Calculated properties

compound  symmetry  system  theory  remark  result  measured
GaZrCa  No. 129  -  DFT (PBEsol)  -  elastic modulus C33 80.30 GPa; elastic modulus C44 22.90 GPa; unscreened plasma energy averaged over polarisation directions 3.237 eV; basal-plane Drude plasma energy ħω_p 3.829 eV; ωp ∥ c 1.449 eV; ⟨ρλ⟩ (orientational average) 18.19 10⁻¹⁶ Ω m²  -
NbCo2Sn  Fm-3m  -  DFT (PBEsol)  -  ΔHf -0.17 eV atom⁻¹  -
BaSr3H6Br2  Cm  -  DFT (PBEsol)  doubtful  me* 0.51 m_e  -
Pt2LaSrP2  No. 164  -  vdW-DF-cx  without LO-TO splitting  highest Γ-point phonon frequency 308 cm-1  -
Sn2AuRh  No. 164  -  MACE-MPA-0 (machine-learned potential)  -  ΔHf -0.35 eV atom⁻¹  -
hexagonal CdS  -  +2% axial strain in the [0001] direction  r2SCAN meta-GGA  -  lowest q = 0 optical phonon frequency ν_opt (minus sign if imaginary) 43.03 cm-1; mean clamped-ion dielectric constant 5.421; directionally averaged long-wavelength refractive index 2.328  unstrained CdS (P63mc): electronic permittivity 5.2, refractive index 2.6 (at 500 nm, 298 K)
YNbN2  P63/mmc  +3% biaxial strain in the (0001) plane  PET-OMAD-S (machine-learned potential)  without LO-TO splitting  highest Γ-point phonon frequency 615 cm-1  -
Cd2PbRb2Se4  No. 12  +1% axial strain in the [010] direction  DD-RSH-CAM  -  theoretical minimum direct energy gap 2.949 eV  -
Li6AsSb  P-6m2  -  WC  -  me* 0.28 m_e  -
Ni5TiSb  No. 123  -  DFT (PBEsol)  -  average volume per atom 13.1 A^3/atom  -
V3TaS4Se4  No. 156  -  r2SCAN+D3(BJ)  -  magnetic moment 0.31 μB per atom  -
β-V2O5  -  uniaxial strain ∥ [100]: +2.4%, transverse dimensions constant  HSE06+D3(BJ)  without LO-TO splitting  highest Γ-point phonon frequency 1157 cm-1  unstrained V2O5 (P21/m): highest zone-centre phonon 1017 cm⁻¹ (powder, Raman spectroscopy)
ScGeSbSe4  No. 160  -  rVV10  -  average volume per atom 25.9 A^3/atom  -
ordered In0.25Ga0.75Sb  No. 8  -  PET-OMat-S (machine-learned potential)  without LO-TO splitting  highest Γ-point phonon frequency 204 cm-1  -
CuNi2Hf  No. 119  -  HSE06 hybrid DFT  doubtful: it includes the strain energy of another functional's geometry  ΔHf -0.34 eV atom⁻¹  -
BaCaMg  I4mm  -  HISS+SOC  -  theoretical VBM–CBM gap 0.00 eV  -
InPt6Ge  No. 123  -  r2SCAN meta-GGA  -  average volume per atom 15.7 A^3/atom  -
Ru2SrSiAs  No. 107  -  DFT-LDA  -  DOS within ~0.4 eV of EF 0.461 states/eV per atom  -
B3 AlAs  -  -3% axial strain in the [110] direction  DFT (PBEsol)  -  lowest q = 0 optical phonon frequency ν_opt (minus sign if imaginary) 354.9 cm-1; mean clamped-ion dielectric constant 9.479; directionally averaged long-wavelength refractive index 3.079  unstrained AlAs (sphalerite, F-43m): refractive index 3.2 (at 540 nm); unstrained AlAs (zinc-blende, F-43m): electronic permittivity 8.2
W2SeS2Te  No. 1  -  SevenNet-0+D3(BJ) (machine-learned potential)  -  average volume per atom 20.0 A^3/atom  -
InRu2Ti  No. 225  -  DFT (PBEsol)  -  K0 213 GPa  -
Ta2TiCo9  P-3m1  +1.5% biaxial strain in the (0001) plane  r2SCAN meta-GGA  -  theoretical VBM–CBM gap 0.00 eV  -
In2AgCa3  No. 123  -  HSEsol  doubtful  DOS within ~0.2 eV of EF 0.401 states/eV per atom  -
hcp Cd  P63/mmc  -  HSE06 hybrid DFT  without LO-TO splitting  highest Γ-point phonon frequency 83 cm-1  -